With DFT-r2SCAN, we obtain for Al5As2P3 (R3m, #160) (+1.5% biaxial strain in the (0001) plane, other dimensions held) (remark: without LO-TO splitting) a highest optical phonon frequency at Γ of 453 cm⁻¹.
With DFT-r2SCAN, we obtain for Ge3C (R3m, #160) (-1.5% uniaxial strain along [11-20]) (remark: doubtful) an e-ph coupling constant of 0.199 and an electron mean free path at room temperature of 12.36 nm.
With PBEsol+DMFT, we obtain for Nb2Ag (P4/nmm, #129) a largest long-lived d-shell local moment in the paramagnetic state of 0.170 μB, a max. instantaneous d moment of 1.787 μB and a mass enhancement m*/m of 1.126.
Calculations on TiWCoCu (Pmmm, #47) (+2% uniaxial strain along [001]) with optB88-vdW yield a near-Fermi-level density of states (DOS, window half-width ≈ 0.2 eV) of 0.920 states/eV per atom and an average Fermi velocity of 3.706 10⁵ m/s.
Measurements on EuBi2O4I (P4/mmm) find a volume of 18.52 Å³/atom (diffraction). With DFT-PBEsol, we obtain for EuBi2O4I (P4/mmm, #123) a V/N of 18.3 Å³ per atom.
With r2SCAN+rVV10, we obtain for Ta4Cr (R-3m, #166) a V/N of 16.6 Å³ per atom.
Calculations on TlSiP (R3m, #160) with DFT-PBEsol yield a c44 of 29.48 GPa, a Voigt-Reuss-Hill Poisson ratio ν_VRH of 0.271, a polycrystalline P-wave velocity of 4.273 km/s, a polycrystalline transverse sound velocity of 2.396 km/s and a Debye temperature derived from elastic moduli of 273.9 K.
Calculations on HfVCS (P-6m2) with HISS yield a calculated energy gap of 0.00 eV.